Computed values

| Formula | Space group | Case | Functional | Remark | Result | experimental value |
|---|---|---|---|---|---|---|
| HfZrVS6 | P3m1 | - | PBE+D3(BJ) | - | max. atomic spin moment ms 1.148 Bohr magnetons | - |
| LaBiFe2O6 | R32, no. 155 | in the ferromagnetic phase | GGA-PBEsol | - | lattice parameter along the a axis 5.455 Å; cell parameter along the c axis 13.00 Å; density 8.265 g/cm³; average nearest-neighbour interatomic distance 2.029 Å | - |
| LiRhPtBi | F-43m, no. 216 | - | GGA-PBEsol | - | lattice parameter along the a axis 6.391 Å; density 13.08 g/cm³; average nearest-neighbour interatomic distance 2.767 Å; shortest bond length from Li to its first coordination sphere 2.767 Å; d_max from Li to its first coordination shell 2.767 Å | - |
| Sn3TlN | Pm-3m, no. 221 | - | GGA-PBE | - | formation energy per atom 0.46 eV/atom | - |
| hcp Ni | P63/mmc | - | DFT-LDA | doubtful | total magnetic moment per atom 0.59 μ_B/atom | Ni (fcc, Fm-3m): saturation moment per atom = 0.61 μB |
| MnPtNi2 | Pmmm | +0.5% uniaxial strain along [001] | GGA-PBE | - | lattice parameter along the a axis 2.696 Å; unit cell dimension b 3.623 Å; cell parameter along the c axis 5.278 Å; density 11.84 g/cm³; average nearest-neighbour interatomic distance 2.603 Å; shortest bond length from Mn to its first coordination sphere 2.603 Å | - |
| α-elemental iron | - | - | GGA-PBEsol | - | total magnetic moment per atom 2.16 μ_B/atom | saturation moment per atom = 2.2 μB (bcc) |
| bismuth(III) chloride (BiCl3) | - | two-dimensional structure, in-plane uniaxial ε = +1.6%, ⊥ shortest lattice translation | DFT-LDA | - | ionization potential (IP) 7.82 eV | - |
| TeMoO6 | P4mm, no. 99 | - | GGA-PBEsol | doubtful | cell volume per atom 13.7 Å3/atom | - |
| ZrPtS4 | - | two-dimensional structure, in-plane uniaxial ε = -2%, ⊥ shortest lattice translation | GGA-PBEsol | - | lowest optical-branch frequency at the BZ center (negative for an imaginary mode) -126.7 cm⁻¹ | - |
| AgCuGa2Se4 | I-4, no. 82 | 3 GPa | GGA-PBEsol | - | cell volume per atom 22.1 Å3/atom | - |
| Ruddlesden-Popper Sr2SnO4 | I4/mmm | -1.2% biaxial strain in the (100) plane | HSE06@PBE | - | calculated bandgap 4.70 eV | unstrained Sr2SnO4 (Cmce): optical gap = 4.6 eV (roughly, at an unstated temperature, by optical absorption) |